Task: estimate the PBEsol result for the (001) surface of tetragonal GdScSb (space group P4/nmm) (8.2 Å slab).
Answer: average nearest-neighbor distance 3.068 Å, vertical distance between the film's topmost and bottommost nuclei 5.438 Å and minimum nearest-neighbour distance 3.044 Å

Task: estimate the HSE06 result for the (110) surface of orthorhombic Mg₂LaPd (space group Cmcm) (11.9 Å slab).
Answer: electron work function 3.51 eV

Q: What does r2SCAN give for a substitutional Nb impurity at the vanadium site in tetragonal VIr₆Rh (space group P4/mmm) (sublattice concentration 1/4)?
A: The density of states within about 0.4 eV of the Fermi energy is 0.885 states/eV per atom.

Task: estimate the PBEsol+D3 result for a substitutional Sn impurity at the Ga site (site 3 of 4) in triclinic Ga₂PAs (space group P1) (+2% equibiaxial strain in (010) ∥ cubic {110}, replacing 1 in every 16) (remark: doubtful: it includes the strain energy of another functional's geometry).
Answer: ΔE_sub 1.26 eV

Task: estimate the PBEsol result for a (110) film of Zr₂MnRh (thickness ~11 Å, Ni replacing the outermost Mn atoms).
Answer: computed band-gap energy 0.00 eV

Q: What does r2SCAN give for Ni substituting for Au (site 1 of 3) in Sr2MgAu4Ge3 (space group P-4m2) (1 in 16)?
A: The lattice parameter a is 4.441 Å, the cell length c is 10.89 Å, the mean distance between the dopant and its 4 nearest neighbours is 2.430 Å and the ΔV/V (per-atom volumes) is -1.165 %.

Task: estimate the mBEEF result for the (010) surface of HgZn3STe3 (space group Amm2) (21.2 Å film) (remark: doubtful: it includes the strain energy of another functional's geometry).
Answer: surface formation energy 0.30 J/m^2

Task: estimate the BEEF-vdW result for the (101) surface of tetragonal Ta₂VMo₃ (space group P4/mmm) (9.0 Å slab).
Answer: density of states within about 0.2 eV of the Fermi energy 0.885 states/eV per atom

Q: What does MACE-MPA-0 (machine-learned potential) give for tetragonal Zr₂PtNi₂ (space group P4/mbm)?
A: The C44 is 57.76 GPa, the polycrystalline Poisson's ratio ν (Hill average) is 0.341, the polycrystalline P-wave velocity is 4.706 km s⁻¹, the S-wave velocity of the polycrystalline material is 2.310 km s⁻¹ and the Debye temperature from elastic constants is 305.4 K.

Task: estimate the TM result for monoclinic GaAl₃As₂Sb₂ (space group Cm).
Answer: computed band-gap energy 0.66 eV

Task: estimate the rev-vdW-DF2 result for a sheet of PdF4 (space group Cmce) (3 layers).
Answer: density of states within about 0.2 eV of the Fermi energy 0.554 states/eV per atom

Q: What does PET-OMat-S (machine-learned potential) give for trigonal Mg₂Cd₂S₃Te (space group P3m1)?
A: The shear modulus (VRH average) is 15.59 GPa, the modulus of elasticity (Hill average) is 42.07 GPa, the C11 is 66.75 GPa, the C12 is 36.42 GPa, the C13 is 35.16 GPa and the C33 is 70.76 GPa.

Task: estimate the HSE06 result for a neutral In-site vacancy in tetragonal U₂Rh₂In (space group P4/mbm) (30-atom host supercell, chemical potentials taken from the elemental phases) (remark: doubtful: it includes the strain energy of another functional's geometry).
Answer: formation energy 2.30 eV

Q: What does TM give for La4Pt2Pd6Al7Ni (space group C2) (close pair)?
A: The density of states within about 0.4 eV of the Fermi energy is 0.714 states/eV per atom.

Task: estimate the r2SCAN result for the neutral B interstitial in tetragonal Pd₂CuIn (space group P4/mmm) (32-atom host supercell, chemical potentials taken from the elemental phases).
Answer: formation energy 0.64 eV

Task: estimate the PBEsol result for the (110) surface of tetragonal LaTa₂Ru₃ (space group P4/mmm) (6.6 Å slab).
Answer: density of states within about 0.2 eV of the Fermi energy 1.151 states/eV per atom

Q: What does TM give for monoclinic La₂BiSbO₈ (space group C2)?
A: The me* is 0.48 m0.

Task: estimate the rVV10 result for a sheet of rhombohedral MgAl₂Se₄ (space group R-3m) (layer count 2).
Answer: harmonic mean of the directional hole effective masses 0.556 m0

Q: What does PET-MAD-S 1.6 (machine-learned potential) give for orthorhombic ZrRhGe (space group Pnma)?
A: The volume per atom is 16.7 Å^3/atom.

Task: estimate the r2SCAN result for Al substituting for Ni in CaNi4Ga8 (space group C2/m) (1 in 8).
Answer: density of states within about 0.4 eV of the Fermi energy 0.313 states/eV per atom

Q: What does N12-SX give for a (110) film of K₂NiO₂ (slab thickness of about 11 Å)?
A: The ionization potential (IP) is 5.18 eV.

As measured, undoped MgGeO3 (Pbca) has an optical gap of 5.68 eV (polycrystal, 295 K, diffuse reflectance).
Q: What does PBEsol give for Mo substituting for Mg (site 2 of 2) in clinopyroxene MgGeO3 (space group C2/c) (25% Mo) (remark: doubtful: the moment doesn't fit the electron count, so bands are partly filled on this k-mesh)?
A: The computed largest Eg near the Fermi energy is 2.083 eV and the computed occupied-unoccupied gap is 0.000 eV.

Task: estimate the r2SCAN result for trigonal Hf₃NbAl₂C₂ (space group P3m1).
Answer: density of states within about 0.4 eV of the Fermi energy 0.311 states/eV per atom

Q: What does r2SCAN+D3(BJ)-ATM give for a neutral Zr-site vacancy in orthorhombic Cs₂ZrSe₃ (space group Cmcm) (24-atom host supercell, chemical potentials taken from the elemental phases)?
A: The formation energy is 7.52 eV.